{"formula": "Mg2ScZn", "sg": "I4/mmm", "xc": "PBEsol", "V/N [Å^3/atom]": 20}
{"formula": "Heusler AlCo2Ta", "xc": "PBEsol", "V/N [Å^3/atom]": 13}
{"formula": "Sc3RhCo2", "sg": "P4/mmm", "xc": "PBEsol", "V/N [Å^3/atom]": 15}
{"formula": "SbInO3", "sg": "R3c", "xc": "r2SCAN", "V/N [Å^3/atom]": 16}
{"formula": "AgAl2Cu2", "sg": "P4/m", "xc": "LDA", "V/N [Å^3/atom]": 13}
{"formula": "PbTe2", "sg": "Pnnm", "xc": "PBEsol", "V/N [Å^3/atom]": 38}
{"formula": "CdMgO6Zn4", "sg": "Cm", "xc": "r2SCAN", "V/N [Å^3/atom]": 13}
{"formula": "As2CaGa2O7", "sg": "R32", "xc": "HSE06", "V/N [Å^3/atom]": 15}
{"formula": "MgMoF6", "sg": "C2/m", "xc": "rVV10", "V/N [Å^3/atom]": 13}
{"formula": "L12 AgCu3", "xc": "MACE-MPA-0 (machine-learned potential)", "V/N [Å^3/atom]": 14}
{"formula": "cubic BaO3Sn", "xc": "r2SCAN+SOC", "V/N [Å^3/atom]": 14, "lab value": "volume = 13.87 Å³/atom (diffraction)"}
{"formula": "F4NiSr", "sg": "Cmc2_1", "xc": "PBEsol", "remark": "not the ground state", "V/N [Å^3/atom]": 13}